We ran PBEsol on Ba₂SrMoO₆ (barium strontium molybdenum oxide) in Fm-3m (remark: doubtful: two programs disagree under PBEsol) and found that its Hill-averaged shear modulus GH is 30.23 GPa, its aggregate Young's modulus Y (VRH) is 83.39 GPa and its Voigt-Reuss-Hill Poisson ratio ν_VRH is 0.379. When PbHg₂MgTe₃S in P1 is calculated with PET-MAD-S 1.6 (machine-learned potential), the Hill-averaged shear modulus GH is 7.12 GPa, the aggregate Young's modulus Y (VRH) is 19.40 GPa, the maximum zone-centre vibrational frequency of the computational cell is 341.0 cm-1, the Voigt-Reuss-Hill Poisson ratio ν_VRH is 0.362, the polycrystalline longitudinal sound velocity is 2.256 km s⁻¹ and the isotropic aggregate VS is 1.050 km s⁻¹. We ran SevenNet-l3i5 (machine-learned potential) on the Nb-V-Mo compound NbVMo₄ in Cmmm and found that its Hill-averaged shear modulus GH is 43.22 GPa, its aggregate Young's modulus Y (VRH) is 122.0 GPa, its Voigt-Reuss-Hill Poisson ratio ν_VRH is 0.412, its polycrystalline longitudinal sound velocity is 5.597 km s⁻¹, its isotropic aggregate VS is 2.168 km s⁻¹ and its θD from elastic constants is 291.2 K. We ran MACE-MPA-0 (machine-learned potential) on MgBe5S2Te4 in P3m1 and found that its Hill-averaged shear modulus GH is 20.70 GPa, its aggregate Young's modulus Y (VRH) is 55.34 GPa, its second-order elastic constant C11 is 81.64 GPa, its second-order elastic constant C12 is 40.14 GPa, its second-order elastic constant C13 is 33.28 GPa and its second-order elastic constant C33 is 141.6 GPa. When CsRb₃K₂Tl₂Te₄ in Pm is calculated with PET-OMat-S (machine-learned potential), the Hill-averaged shear modulus GH is 3.34 GPa, the aggregate Young's modulus Y (VRH) is 9.02 GPa, the Voigt-Reuss-Hill Poisson ratio ν_VRH is 0.352, the polycrystalline longitudinal sound velocity is 1.929 km s⁻¹, the isotropic aggregate VS is 0.922 km s⁻¹ and the θD from elastic constants is 84.42 K. We ran PBEsol on Cs2Li4BiSb in Pmm2 and found that its Hill-averaged shear modulus GH is 9.80 GPa, its aggregate Young's modulus Y (VRH) is 24.42 GPa, its Voigt-Reuss-Hill Poisson ratio ν_VRH is 0.246, its polycrystalline longitudinal sound velocity is 2.670 km s⁻¹ and its isotropic aggregate VS is 1.550 km s⁻¹. When ZrZn2Sb in I-4m2 is calculated with MACE-MPA-0 (machine-learned potential), the Hill-averaged shear modulus GH is 61.82 GPa, the aggregate Young's modulus Y (VRH) is 153.6 GPa, the second-order elastic constant C11 is 163.7 GPa, the second-order elastic constant C12 is 90.35 GPa, the second-order elastic constant C13 is 50.30 GPa and the second-order elastic constant C33 is 186.4 GPa. We ran PET-OMAD-S (machine-learned potential) on Sc₂HfSnC (scandium hafnium tin carbide) in P4/mmm and found that its Hill-averaged shear modulus GH is 76.11 GPa, its aggregate Young's modulus Y (VRH) is 187.2 GPa, its second-order elastic constant C11 is 223.9 GPa, its second-order elastic constant C12 is 48.17 GPa, its second-order elastic constant C13 is 55.63 GPa and its second-order elastic constant C33 is 278.7 GPa. We ran SevenNet-0+D3(BJ) (machine-learned potential) on HgIn4P4S in R3m and found that its Hill-averaged shear modulus GH is 21.72 GPa, its aggregate Young's modulus Y (VRH) is 58.17 GPa, its second-order elastic constant C11 is 92.15 GPa, its second-order elastic constant C12 is 43.92 GPa, its second-order elastic constant C13 is 42.49 GPa and its second-order elastic constant C33 is 99.71 GPa. We ran PET-OMAD-S (machine-learned potential) on ZrTaSi (zirconium tantalum silicide) in Fmmm and found that its Hill-averaged shear modulus GH is 91.18 GPa, its aggregate Young's modulus Y (VRH) is 228.2 GPa, its E − E(P4/nmm) is 29.39 meV atom⁻¹, its Voigt-Reuss-Hill Poisson ratio ν_VRH is 0.251, its polycrystalline longitudinal sound velocity is 5.318 km s⁻¹ and its isotropic aggregate VS is 3.066 km s⁻¹. We ran PBEsol on Li4HfPtO6 in C2 and found that its Hill-averaged shear modulus GH is 53.96 GPa, its aggregate Young's modulus Y (VRH) is 137.0 GPa, its maximum zone-centre vibrational frequency of the computational cell is 607.5 cm-1, its formation energy referenced to the C2/m phases of Li₂PtO₃ and Li₂HfO₃ is 5.505 meV atom⁻¹, its Voigt-Reuss-Hill Poisson ratio ν_VRH is 0.269 and its polycrystalline longitudinal sound velocity is 4.853 km s⁻¹. When the Nb-Co compound NbCo₅ in Cmmm is calculated with MACE-MPA-0 (machine-learned potential), the Hill-averaged shear modulus GH is 100.6 GPa, the aggregate Young's modulus Y (VRH) is 259.3 GPa, the Voigt-Reuss-Hill Poisson ratio ν_VRH is 0.289, the polycrystalline longitudinal sound velocity is 6.128 km s⁻¹, the isotropic aggregate VS is 3.339 km s⁻¹ and the θD from elastic constants is 485.8 K. When the Pt-Cu compound Pt₅Cu in Cmmm is calculated with EAM (force field), the Hill-averaged shear modulus GH is 74.55 GPa, the aggregate Young's modulus Y (VRH) is 205.1 GPa, the Voigt-Reuss-Hill Poisson ratio ν_VRH is 0.376, the polycrystalline longitudinal sound velocity is 4.312 km s⁻¹, the isotropic aggregate VS is 1.925 km s⁻¹ and the θD from elastic constants is 266.5 K. We ran PBEsol on BaBi₂O₆ (barium bismuth oxide) in P-31m and found that its Hill-averaged shear modulus GH is 30.77 GPa, its aggregate Young's modulus Y (VRH) is 81.20 GPa, its second-order elastic constant C11 is 153.9 GPa, its second-order elastic constant C12 is 83.93 GPa and its second-order elastic constant C13 is 44.63 GPa. When TaWRu3Co3 in P4mm is calculated with SevenNet-0 (machine-learned potential), the Hill-averaged shear modulus GH is 54.51 GPa, the aggregate Young's modulus Y (VRH) is 152.9 GPa, the second-order elastic constant C11 is 304.0 GPa, the second-order elastic constant C12 is 218.7 GPa, the second-order elastic constant C13 is 248.3 GPa and the second-order elastic constant C33 is 325.0 GPa. When Na₄ZnAsP in R3m is calculated with PET-OMat-S (machine-learned potential), the Hill-averaged shear modulus GH is 12.27 GPa, the aggregate Young's modulus Y (VRH) is 31.18 GPa, the maximum zone-centre vibrational frequency of the computational cell is 391.6 cm-1, the formation energy referenced to the R-3m phases of Na₄ZnAs₂ and Na₄ZnP₂ is 1.266 meV atom⁻¹, the Voigt-Reuss-Hill Poisson ratio ν_VRH is 0.271 and the polycrystalline longitudinal sound velocity is 4.055 km s⁻¹. When CsKSeS in P3m1 is calculated with PBEsol, the Hill-averaged shear modulus GH is 8.10 GPa, the aggregate Young's modulus Y (VRH) is 20.86 GPa, the second-order elastic constant C11 is 30.36 GPa, the second-order elastic constant C12 is 16.78 GPa and the second-order elastic constant C13 is 10.00 GPa. When antifluorite Mg₂Ge is calculated with PET-OMAD-S (machine-learned potential), the Hill-averaged shear modulus GH is 35.30 GPa, the aggregate Young's modulus Y (VRH) is 85.25 GPa, the second-order elastic constant C11 is 95.55 GPa, the second-order elastic constant C12 is 25.04 GPa, the second-order elastic constant C44 is 35.34 GPa and the Voigt-Reuss-Hill Poisson ratio ν_VRH is 0.207. In experiments on it, the shear modulus is 46.9 GPa (single crystal, isotropic average of measured single-crystal elastic constants), the C11 is 117.9 GPa, the C12 is 23 GPa (single crystal, 298 K, adiabatic) and the C44 is 47 GPa (single crystal, 298 K, adiabatic). When MgIn₂SiO₆ in R-3 is calculated with SevenNet-l3i5+D3(BJ) (machine-learned potential), the Hill-averaged shear modulus GH is 88.85 GPa, the aggregate Young's modulus Y (VRH) is 220.5 GPa, the second-order elastic constant C11 is 310.8 GPa, the second-order elastic constant C12 is 114.8 GPa, the second-order elastic constant C13 is 48.17 GPa and the second-order elastic constant C33 is 252.6 GPa. When Rb₃HCl₂ in P-3m1 is calculated with PBEsol, the Hill-averaged shear modulus GH is 7.87 GPa, the aggregate Young's modulus Y (VRH) is 19.92 GPa, the second-order elastic constant C11 is 23.05 GPa, the second-order elastic constant C12 is 8.61 GPa and the second-order elastic constant C13 is 10.51 GPa. When InGa₂NAs₂ in Imm2 is calculated with PET-OMAD-S (machine-learned potential), the Hill-averaged shear modulus GH is 38.18 GPa, the aggregate Young's modulus Y (VRH) is 99.04 GPa, the Voigt-Reuss-Hill Poisson ratio ν_VRH is 0.297, the HV (empirical estimate) is 5.765 GPa, the polycrystalline longitudinal sound velocity is 4.772 km s⁻¹ and the isotropic aggregate VS is 2.564 km s⁻¹. When Ti3Zn2Cd in Cmmm is calculated with MACE-MPA-0 (machine-learned potential), the Hill-averaged shear modulus GH is 48.15 GPa, the aggregate Young's modulus Y (VRH) is 126.3 GPa, the Voigt-Reuss-Hill Poisson ratio ν_VRH is 0.311, the polycrystalline longitudinal sound velocity is 5.223 km s⁻¹, the isotropic aggregate VS is 2.734 km s⁻¹ and the θD from elastic constants is 356.8 K. We ran SevenNet-0+D3(BJ) (machine-learned potential) on LiGaSn₂O₆ (lithium gallium tin oxide) in R3 and found that its Hill-averaged shear modulus GH is 71.41 GPa, its aggregate Young's modulus Y (VRH) is 183.6 GPa, its second-order elastic constant C11 is 255.5 GPa, its second-order elastic constant C12 is 111.8 GPa, its second-order elastic constant C13 is 87.89 GPa and its second-order elastic constant C33 is 211.0 GPa. We ran PET-OMAD-S (machine-learned potential) on the Nb-Mo compound NbMo₇ in Cmmm and found that its Hill-averaged shear modulus GH is 86.98 GPa, its aggregate Young's modulus Y (VRH) is 233.4 GPa, its Voigt-Reuss-Hill Poisson ratio ν_VRH is 0.342, its polycrystalline longitudinal sound velocity is 5.960 km s⁻¹, its isotropic aggregate VS is 2.921 km s⁻¹ and its θD from elastic constants is 391.1 K.